Task: estimate the DFT-HSE06 result for β-NaFeO2-type zinc germanium nitride (+0.75% [100] uniaxial strain).
Answer: calculated E_g 3.26 eV
In experiments on unstrained ZnGeN2 (orthorhombic, Pna21), the band gap is 3.3 eV.

Q: What does DFT-PBEsol give for Gd2NiZn3 [Pmm2] (+1.5% [010] uniaxial strain, lateral dimensions fixed)?
A: The magnetic moment per atom is 2.40 μB per atom.

Task: estimate the M06 result for Ga2SeTe2 [Imm2] (+1.5% [100] uniaxial strain).
Answer: calculated smallest direct gap 2.491 eV
Measurements on unstrained Ga2SeTe2 (defect zincblende, vacancies without long-range order, F-43m) find a band gap of 1.27 eV (optical transmission and reflectance).

Task: estimate the DFT-HSE06 result for C5Cl8F4N2O [C2/c].
Answer: calculated E_g 5.73 eV